DFT results

B1 cesium bromide | r²SCAN | vt (polycrystal): 1.217 km/s | Debye temperature ΘD from the average sound velocity: 110.7 K [observed: CsBr (CsCl type, Pm-3m): transverse speed of sound = 1.408 km/s (single crystal, 298 K, Hill average of single-crystal constants, ultrasonic pulse); CsBr (Pm-3m): Debye temperature = 149 K (from elastic constants, ultrasonic elastic constants at low temperature)]
TaSbO5 in Pmc21 | GGA-PBEsol | vt (polycrystal): 3.223 km/s | Debye temperature ΘD from the average sound velocity: 448.9 K
beta-strontium disilicide in No. 141 | r²SCAN | vt (polycrystal): 3.364 km/s | Debye temperature ΘD from the average sound velocity: 390.9 K [observed: SrSi2 (P4332): Debye temperature = 380 K (polycrystal, from elastic constants, quoted from Hashimoto et al.)]
titanium orthosilicate in No. 65 | GGA-PBEsol | vt (polycrystal): 5.935 km/s | Debye temperature ΘD from the average sound velocity: 939.8 K
Li2HSeCl in No. 74 | GGA-PBE | vt (polycrystal): 1.542 km/s | Debye temperature ΘD from the average sound velocity: 186.8 K
scandium in No. 225 | r²SCAN | vt (polycrystal): 2.454 km/s | Debye temperature ΘD from the average sound velocity: 280.5 K [observed: Sc (P63/mmc): transverse speed of sound = 3.07 km/s (polycrystal, transducer transit time); Sc (hex, P63/mmc): Debye temperature = 359 K (low-temperature value)]
AlCuSSe in No. 25 | GGA-PBEsol | vt (polycrystal): 2.707 km/s | Debye temperature ΘD from the average sound velocity: 335.2 K
Al3InSb2As2 in No. 38 | GGA-PBEsol | vt (polycrystal): 2.587 km/s | Debye temperature ΘD from the average sound velocity: 285.2 K
titanium trialuminide in No. 25 | r²SCAN | vt (polycrystal): 4.546 km/s | Debye temperature ΘD from the average sound velocity: 596.1 K [observed: TiAl3 (I4/mmm): Debye temperature = 681 K (single crystal, 295 K, from elastic constants, ultrasonic velocities)]
CSi3 in Cmcm | r²SCAN | vt (polycrystal): 6.043 km/s | Debye temperature ΘD from the average sound velocity: 808.3 K
anatase-type zirconium dioxide | r²SCAN | vt (polycrystal): 2.839 km/s | Debye temperature ΘD from the average sound velocity: 393.9 K [observed: ZrO2 (phase not stated): transverse speed of sound = 3660 m/s (ceramic, sample density 5.70 g/cm3)]
BAl2AsSb2 in No. 8 | GGA-PBEsol | vt (polycrystal): 3.027 km/s | Debye temperature ΘD from the average sound velocity: 351.8 K
Pb2SSe in No. 227 | PET-MAD-S 1.6 (machine-learned potential) | vt (polycrystal): 1.780 km/s | Debye temperature ΘD from the average sound velocity: 194.6 K
K4Ag2AsBi in Amm2 | GGA-PBEsol | vt (polycrystal): 1.499 km/s | Debye temperature ΘD from the average sound velocity: 157.0 K
fcc Fe in Fm-3m | GGA-PBE (remark: not the ground state) | vt (polycrystal): 4.006 km/s | Debye temperature ΘD from the average sound velocity: 602.6 K [observed: Fe (Im-3m): Debye temperature = 470 K (compiled low-temperature limit); Fe (phase not stated): transverse speed of sound = 3240 m/s (polycrystal, 293 K, isotropic, unbounded solid)]
GaCuSSe in No. 40 | PET-OMAD-S (machine-learned potential) | vt (polycrystal): 2.355 km/s | Debye temperature ΘD from the average sound velocity: 290.2 K